DFT results

HSE06+D3 run on vacancy-ordered double perovskite cesium tin(IV) iodide finished: calculated E_gap = 0.77 eV
rVV10 run on Ag2GeS3 (Cmc21) finished: cell volume per atom = 23.2 Å^3/atom [experiment: volume 22.06 Å³/atom (diffraction)]
hybrid DFT (HSE06) run on GaBr3 (gallium tribromide) (P2_1/c, no. 14) finished: formation enthalpy = -0.95 eV atom⁻¹ [experiment: GaBr3 (phase not stated): formation enthalpy -386.6 kJ/mol, or -1.002 eV/atom (298 K)]
PBE+D3 run on pyrite-type MnTe2 (Pa-3) (remark: D3 may have made this false) finished: cell volume per atom = 22.3 Å^3/atom [experiment: volume 27.89 Å³/atom (diffraction)]
rVV10 run on Na3Si17 (Fd-3m) finished: a = 14.855 Å [experiment: a = 14.712 Å (clathrate-II, 300 K, synchrotron powder XRD)]
BLYP run on rutile magnesium fluoride (remark: without LO-TO splitting) finished: top zone-centre optical mode = 484 cm-1 [experiment: highest zone-centre phonon 511.2 cm⁻¹ (rutile, single crystal, 300 K, Raman spectroscopy)]
DFT (r2SCAN) run on fluorite-type CoSi2 (Fm-3m) finished: formation enthalpy = -0.40 eV atom⁻¹ [experiment: formation enthalpy -23.6 kcal/mol, or -0.341 eV/atom (CaF2 type, 298 K)]
HSEsol run on antiferroelectric orthorhombic lead hafnate finished: calculated Eg^dir = 3.75 eV [experiment: band gap 3.4 eV (perovskite, optical measurement)]